Simulation summary

| compound | space group | system | method | remark | result | experimental value |
|---|---|---|---|---|---|---|
| beta-brass (ZnCu) | Pm-3m | - | PET-OMat-S (machine-learned potential) | - | volume 13.0 Å³/atom | volume 12.77 Å³/atom (diffraction) |
| μ-Fe7Nb6 | R-3m | -1% equibiaxial strain in (0001) | MEAM (force field) | - | volume 14.3 Å³/atom | - |
| platinum(IV) sulfide (PtS2) | P-3m1 | ε_[1-100] = +2%, uniaxial | GFN1-xTB (tight binding) | - | energy relative to the unstrained cell -196.0 meV/atom; uniaxial stress, positive in tension -2.423 GPa | - |
| VZrTi2Se8 | P-3m1 | - | rVV10 | - | volume 22.9 Å³/atom | - |
| Re2SSe2Te | P3m1 | - | rev-vdW-DF2 | - | formation energy -0.07 eV/atom | - |
| ordered AuIn1.5Al0.5 | Cmmm | - | AM05 | doubtful | density of states within about 0.4 eV of the Fermi level 0.297 states/eV per atom | - |
| Co4PtNi2Al | R-3m | - | GGA-PBEsol | - | volume 11.4 Å³/atom | - |
| AgCrSe2 | R3m | +1.5% biaxial strain in the (11-20) plane | GGA-PBE | - | lattice constant a 3.782 Å; lattice constant c 21.39 Å; density 6.062 g/cm³; mean distance to the nearest neighbour 2.557 Å; shortest distance from Cr to its first shell of neighbours 2.533 Å; longest distance from Cr to its first shell of neighbours 2.604 Å | unstrained AgCrSe2 (ordered low-temperature rhombohedral phase, R3m): a = 3.663, c = 21.154 Å (341 K, neutron powder diffraction) |
| Zr2SrBa3O8 | Amm2 | - | GGA-PBE | - | theoretical smallest direct gap 3.208 eV | - |
| NbTaLi2O6 | C2/c | - | GGA-PBE | - | density 5.085 g/cm³; mean distance to the nearest neighbour 1.983 Å; lattice constant a 5.099 Å; lattice constant b 9.722 Å; lattice constant c 10.29 Å; β of the conventional cell 100.6 ° | - |
| W3Ti2HfN6 | P3m1 | -2% equibiaxial strain in (0001) | GGA-PBE | - | density of states within about 0.4 eV of the Fermi level 0.353 states/eV per atom | - |
| AlGaIn2O6 | Cm | ε_[010] = +2.25%, uniaxial | DFT-LDA | - | lattice constant a 11.80 Å; lattice constant b 3.204 Å; lattice constant c 5.929 Å; density 6.300 g/cm³; mean distance to the nearest neighbour 1.910 Å; shortest distance from O to its first shell of neighbours 1.813 Å | - |